At the r2SCAN with independent particles and HSE06's gap, at long wavelengths level, pyrochlore In2Ge2O7 (gap: HSE06, wavelength: 589, thickness: 500) shows an index of refraction n(λ → ∞) at the independent-particle level of 1.99 and a long-wavelength birefringence in the independent-particle approximation of 0.000.
At the DFT (r2SCAN) level, omega-Zr shows a ρ of 6.55 g/cm3, an energy above the lowest-energy combination of other phases of 0 meV/atom, a cohesive energy (E_coh) of 5.69 eV/atom and a density of states at the Fermi energy of 0.87 per eV per atom. When it is measured, the density is 6.59 g/cm³ (ω). When Zr (P63/mmc) is measured, the cohesive energy is 6.25 eV per atom (0 K).
According to r2SCAN, from the Fermi surface, Al2Cu9La3 (No. 71) has a ⟨ωp⟩ of 3.48 eV.
At the r2SCAN+rVV10 level, GaCo5Mn4 (No. 123) shows a ρ of 8.46 g/cm3, an energy above the lowest-energy combination of other phases of 56 meV/atom, a cohesive energy (E_coh) of 4.34 eV/atom and a density of states at the Fermi energy of 0.62 per eV per atom.
At the r2SCAN+rVV10 level, the (11-20) surface of RbPdCd3 (R-3m) (remark: perhaps lowered by a distortion) shows a surface energy per unit area of 0.65 J/m^2.
According to DFT (r2SCAN), a (311)-oriented WCl2 surface (No. 64) has a surface energy per unit area of 0.13 J/m^2.
According to r2SCAN+U, Fe5Ni2Li5O12 (No. 8) has a calculated minimum direct band gap of 2.26 eV.
At the r2SCAN+rVV10 level, BaRbPO4 (No. 62) shows a volume per atom of 15.8 A^3/atom.
At the GW (G₀W₀@r2SCAN) level, spinel Ga2ZnO4 (start: r²SCAN) shows a calculated energy band gap of 4.98 eV.
According to DFT (r2SCAN), Hf6Zr3O (Cmc21) has a ΔE_H* (r2SCAN) of -1.33 eV.
According to DFT (r2SCAN), the (102) surface of CuBe2GaTe4 (I-42m) has an ionisation energy of 5.12 eV.
According to r2SCAN+rVV10, a V_{Ag}^{×} center in SnZnAg2Te4 (No. 82) (Ag-rich) has a formation energy of 0.36 eV.
According to r2SCAN+D4, SbTeSe4 (No. 10) has a sliding barrier ΔE_slide of 1.34 meV/Å² and an energy barrier for interlayer sliding at the more resistant gap if two exist of 1.34 meV/Å².
At the r2SCAN+rVV10 level, BiAgP2Se6 (No. 148) shows a volume per atom of 25.7 A^3/atom. Measurements on it find a volume of 25.30 Å³/atom (293 K, diffraction).
At the DFT (r2SCAN) level, an isolated S impurity in C49 TiSi2 (No. 63) shows an enthalpy of solution of S substituting for Si of 0.79 eV, an enthalpy of solution of S substituting for Si at the solubility limit of 2.52 eV and a volume change per S atom substituting for Si of 2.8 Å³.
At the DFT (r2SCAN) level, a (201)-oriented CoTbGe surface (No. 62) shows a work function of 3.70 eV.
At the r2SCAN+rVV10 level, a (131)-oriented HfK2Se3 surface (No. 12) shows a surface energy per unit area of 0.34 J/m^2.
According to r2SCAN+rVV10, RbCOF3 (P21/c) has a compression modulus of 22 GPa.
According to DFT (r2SCAN), the (103) surface of ScZr2N2 (Immm) (remark: on (103), nearest to Sc and Zr) has a NH3 dissociation barrier relative to the adsorbed molecule at the r2SCAN level of 0.64 eV and an ETS for NH3 dissociation in r2SCAN of -0.241 eV.
According to DFT (r2SCAN), Al16HgBa7O32 (No. 1) has a volume per atom of 14.8 A^3/atom.
At the r2SCAN+rVV10 level, thiospinel Co2NiS4 shows a shear modulus G of 61 GPa and a modulus of elasticity of 160 GPa.
According to HSEsol, Ag24FeSb7O32 (P1) (remark: the magnetic order is undecided) has a magnetization M of 0.05 μB/atom.
According to RPBE, Y2SnSe (I41/amd) has an E_ads(H) from RPBE of 0.14 eV.
According to DFT (r2SCAN), La6IrO12 (R-3) has a shear modulus G of 52 GPa and a modulus of elasticity of 138 GPa.